Zr3Pt3Sb4 [I-43d] (compare: mixture) was studied in LDA, where its LDA equilibrium volume equals 20.14 A^3/atom and its formation energy in the local density approximation equals -0.858 eV/atom.
Within LDA, ScMg$_2$ [P$\bar{3}$m1, no. 164] (compare: mixture) is found to have a LDA equilibrium volume of 22.03 A^3/atom, a formation energy in the local density approximation of 0.000 eV/atom and a largest magnetic moment on any atom from DFT-LDA of 0.00 μ_B.
Within LDA, NiPt2 [P-3m1] (compare: elements) is found to have a LDA equilibrium volume of 13.38 A^3/atom, a formation energy in the local density approximation of -0.021 eV/atom and a largest magnetic moment on any atom from DFT-LDA of 0.54 μ_B.
La$_5$Ag$_2$Sb [I4/mcm, no. 140] (compare: mixture) was studied in LDA, where its LDA equilibrium volume equals 28.05 A^3/atom, its formation energy in the local density approximation equals -0.426 eV/atom and its largest magnetic moment on any atom from DFT-LDA equals 0.00 μ_B.
Sc$_2$Os [I4/mmm, no. 139] (compare: mixture) was studied in LDA, where its LDA equilibrium volume equals 18.99 A^3/atom and its formation energy in the local density approximation equals -0.395 eV/atom.
Within LDA, MgVOsIr [F$\bar{4}$3m, no. 216] (compare: mixture) is found to have a LDA equilibrium volume of 13.45 A^3/atom and a formation energy in the local density approximation of -0.263 eV/atom.
In experiments on HfN (Fm-3m), the volume is 11.53 Å³/atom (diffraction) and the formation enthalpy is -374 kJ/mol (298 K). rock-salt hafnium nitride (compare: structure) was studied in LDA, where its LDA equilibrium volume equals 11.15 A^3/atom and its formation energy in the local density approximation equals -2.106 eV/atom.
Within LDA, Be$_3$ScN$_3$ [P6$_3$/mmc, no. 194] (compare: mixture) is found to have a LDA equilibrium volume of 7.82 A^3/atom and a formation energy in the local density approximation of -1.541 eV/atom.
Within LDA, CaY$_2$Al$_6$ [I4$_1$/amd, no. 141] (compare: mixture) is found to have a LDA equilibrium volume of 19.52 A^3/atom and a formation energy in the local density approximation of -0.493 eV/atom.